DFT results

BeAg2TiSe4 (I-4) by PBEsol+DMFT → largest lasting moment of a d shell in the paramagnet 0.000 μB, largest instantaneous moment of a d shell 1.491 μB
GaIn2Sb3 (P3m1) by LDA → volume 31.6 Å³/atom
Hg$_4$TeSe$_3$ (Pm) by r²SCAN+D3(BJ) → mean distance from Se to its 3 nearest neighbours 2.618 Å, mean distance from Te to its 3 nearest neighbours 2.757 Å
TaNbSi$_2$C$_4$ (P3m1) by GGA-PBEsol → volume 12.2 Å³/atom
CaGa$_4$ (I4/mmm) by r²SCAN+D3(BJ) → computed band gap 0.00 eV
Mg$_4$Cd$_3$O$_7$ (I4/mmm) by r²SCAN+D3(BJ) → computed smallest direct gap 1.551 eV
AlNiCu2 (Pmm2) by LDA → energy of formation -0.27 eV/atom
SrSiO$_3$ (Pm$\bar{3}$m), pressurized to 10 GPa by r²SCAN → lattice constant a 3.609 Å, density 5.782 g/cm³, mean distance to the nearest neighbour 1.954 Å; vs lab value: SrSiO3 (hexagonal SrSiO3) at ambient pressure: density = 3.65 g/cm³ (single crystal)
NiAlGe (P4/nmm) by r²SCAN → resistivity times mean free path, ρλ (along c) 19.14 10⁻¹⁶ Ω m²
Ru$_2$Ni (P$\bar{3}$m1), (0001)-plane biaxial strain: +1.6% by r²SCAN → strain normal to the (0001) plane -0.817 %
Ba3V2O8 (R-3m), +0.75% uniaxial strain along [1-100] by PBE0 → computed band gap 6.14 eV; vs lab value: unstrained Ba3V2O8 (rhombohedral, R-3m): optical gap = 4.0 eV (fundamental absorption boundary, optical absorption)
SrBi$_2$SnO$_6$ (R3), pressurized to 4 GPa by HSE06+BSE → binding energy of the lowest direct exciton 0.488 eV, energy of the lowest bright exciton 3.627 eV, refractive index at 589 nm with excitons 2.531
MgPb$_2$Se$_3$ (P$\bar{3}$m1) by LDA → volume 24.9 Å³/atom
Cs$_3$SO$_4$Cl (P$\bar{4}$3m) by MN15-L (remark: doubtful) → hole mass (harmonic mean over directions) 6.082 m_e
CsRb3S2 (P-4m2) by r²SCAN+D3(BJ) → volume 39.8 Å³/atom
Zn$_4$S$_3$Te (Amm2) by HSE → computed smallest direct gap 1.669 eV
Pd$_2$Si (Fm$\bar{3}$m) by rev-vdW-DF2 → lowest optical phonon at the zone centre (negative if imaginary) 185.5 cm⁻¹
LiCuGa$_2$Se$_4$ (I$\bar{4}$), uniaxial [110] strain of +1.5%, laterally clamped by HSE → computed smallest direct gap 2.045 eV
Na$_3$BiS$_4$ (I$\bar{4}$3m) by GGA-PBEsol → elastic constant C44 6.21 GPa, Poisson's ratio (Hill average) 0.341, longitudinal speed of sound in a polycrystal 3.103 km/s, transverse speed of sound in a polycrystal 1.526 km/s, elastic Debye temperature 179.8 K
Ca$_4$SeTe$_3$ (Cmmm), uniaxial strain ∥ [010]: +3% by HSE → computed band gap 2.39 eV
Pd$_4$Ge (Cmmm) by r²SCAN → volume 15.8 Å³/atom
PbGe2Si7 (R3m) by r²SCAN+rVV10 → density of states within about 0.2 eV of the Fermi level 0.097 states/eV per atom
InGa$_3$BAs$_5$ (R3m) by GGA-PBEsol → lowest optical phonon at the zone centre (negative if imaginary) 36.35 cm⁻¹
Ba$_2$YK$_5$S$_6$ (C2/m) by HSE → computed band gap 2.16 eV
Ga5N3O3 (Pmm2) by LDA (remark: doubtful) → hole mass (harmonic mean over directions) 2.133 m_e
Pb$_5$Se$_4$Te (C2/m) by LDA → energy of formation -0.48 eV/atom
Mo$_2$C (P$\bar{3}$m1) by r²SCAN → resistivity from phonons at 300 K (in the basal plane) 15.25 μΩ cm, resistivity from phonons at 300 K (along c) 9.050 μΩ cm, electron-phonon coupling constant λ 0.493, electrons' mean free path at 300 K 6.465 nm; vs lab value: Mo2C (Pbcn): electron–phonon coupling constant = 0.51 (polycrystal, by McMillan's formula, inverted McMillan formula); Mo2C (hexagonal, P63/mmc): resistivity = 41 μΩ cm (single crystal, along c, approximate, annealed at 2200 C for 4 h); Mo2C (phase not stated): resistivity = 71 μΩ cm
CsRbPb2Br6 (Pmn21) by MACE-MPA-0 (machine-learned potential) → bulk modulus 12 GPa
Sn$_6$SiC (P3m1) by PET-OMAD-S (machine-learned potential) → elastic constant C44 9.77 GPa, Poisson's ratio (Hill average) 0.370, Vickers hardness (empirical estimate) 2.252 GPa, longitudinal speed of sound in a polycrystal 3.579 km/s, transverse speed of sound in a polycrystal 1.623 km/s, elastic Debye temperature 180.3 K
YGe$_2$ (I4/mmm) by PET-OMAD-S (machine-learned potential) → volume 21.9 Å³/atom
La$_2$PdCu$_3$ (Pmm2) by SCAN+rVV10 (remark: doubtful: it includes the strain energy of another functional's geometry) → energy of formation -0.41 eV/atom
MnNiCu$_2$ (I4/mmm), keeping the MnPtCu$_2$ lattice by HISS → density of states within about 0.2 eV of the Fermi level 0.271 states/eV per atom, spin polarisation near the Fermi level -14.71 %, largest spin moment on one atom 4.398 μB